magnesium metasilicate post-perovskite was studied in DD-RSH-CAM, where its calculated maximum gap around the Fermi energy equals 9.044 eV and its calculated occupied-unoccupied gap equals 9.044 eV. Experimentally, MgSiO3 (enstatite, Pbca) has a band gap of 8.8 eV (300 K, normal-incidence specular reflectance).
Te substituting for S (site 5 of 5) in Mg2Pb5S5Se2 (Cm) (1 in 15) was studied in hybrid DFT (HSE06), where its calculated maximum gap around the Fermi energy equals 0.711 eV and its calculated occupied-unoccupied gap equals 0.711 eV.
A substitutional Te impurity at the Cl site (Te_{Cl}) (4-fold site) in tetragonal potassium magnesium trichloride (P4/mbm) (1 in 24) was studied in r²SCAN0, where its calculated maximum gap around the Fermi energy equals 2.725 eV, its calculated occupied-unoccupied gap equals 2.534 eV, its total magnetic moment per cell equals 1 Bohr magnetons and its largest local magnetic moment (spin contribution) equals 0.541 Bohr magnetons.
A substitutional As impurity at the Ag site (As_{Ag}) in 3R-silver aluminum oxide (1 in 7) was studied in r²SCAN+rVV10, where its calculated maximum gap around the Fermi energy equals 0.535 eV and its calculated occupied-unoccupied gap equals 0.103 eV. As measured, undoped AgAlO2 (R-3m) has an optical gap of 3.6 eV (powder, diffuse reflectance).
cubic AgFr2SbCl6 (Fm-3m) was studied in DD-r²SCANH, where its calculated maximum gap around the Fermi energy equals 3.097 eV and its calculated occupied-unoccupied gap equals 3.097 eV.
Within DFT (r2SCAN), a substitutional Sb impurity at the Se site (Sb_{Se}) (site 1 of 2) in a sheet of Zr3S2Se4 (1 in 12) is found to have a calculated maximum gap around the Fermi energy of 0.350 eV and a calculated occupied-unoccupied gap of 0.000 eV.
Within DFT (LDA), a substitutional I impurity at the Br site (I_{Br}) (site 1 of 3) in triclinic InCsBr3 (P-1) (1 in 18) is found to have a calculated maximum gap around the Fermi energy of 2.476 eV and a calculated occupied-unoccupied gap of 2.476 eV.
A substitutional As impurity at the Ge site (As_{Ge}) in pyrite-type GeN2 (1 in 8) was studied in PBEsol+D3(BJ) (remark: doubtful), where its calculated maximum gap around the Fermi energy equals 0.632 eV.
A neutral Se vacancy (next to 2 Cd and 2 Mg) in MgCd2SeTe2 (Cm) (36-atom cell) was studied in hybrid DFT (HSE06), where its calculated maximum gap around the Fermi energy equals 1.913 eV and its calculated occupied-unoccupied gap equals 1.913 eV.
A neutral missing Sb atom (Va_{Sb}) in tetragonal SbVO4 (I41md) (24-atom cell) was studied in hybrid DFT (HSE06) (remark: doubtful), where its calculated maximum gap around the Fermi energy equals 1.087 eV.
tetragonal PtFeHf2Sb2 (I-42d) was studied in TASK, where its calculated maximum gap around the Fermi energy equals 1.470 eV and its calculated occupied-unoccupied gap equals 1.470 eV.
A substitutional Ge impurity at the Sb site (Ge_{Sb}) in monoclinic SbTeSe (C2/m) (1 in 12) was studied in hybrid DFT (HSE06), where its calculated maximum gap around the Fermi energy equals 0.304 eV and its calculated occupied-unoccupied gap equals 0.000 eV.